How well do first-principles methods describe C3H12BN (P21/c)?

Volume
- calculated, r2SCAN+rVV10: 7.92 Å³/atom
- experiment: 8.49 Å³/atom (93 K, diffraction)